Computed values

crystal; space group; case; method; computed electronic band gap [eV]; measured
O5Ta2 (001) surface; C2/m; 10.3 Å film; HSE06@PBE; 3.89; bulk O5Ta2 (phase not stated): band gap 3.9 eV
ordered W0.5Mo0.5S1.5Se0.5; Pm; two-dimensional structure, 1 layer; LAK; 1.85; -
InSe; R3m; two-dimensional structure, 3 layers; optB86b-vdW; 0.76; InSe (layered, R3m): band gap 1.25 eV (few layers, 300 K, photocurrent spectroscopy)
O6SiSnTi; P1; -; LAK; 4.00; -
N5Ti3VZr; I4mm; -; HSE03; 0.00; -
vacancy-ordered double perovskite I6PtRb2 (111) surface; -; 12.9 Å film; HSE06@PBE; 1.40; bulk I6PtRb2 (Fm-3m): optical gap 1.33 eV (powder)
ordered WS1.5Se0.5; Cm; two-dimensional structure, 1 layer; r²SCAN; 1.96; -
Hf2TiSi3O12; P2; -; r2SCAN0; 7.32; -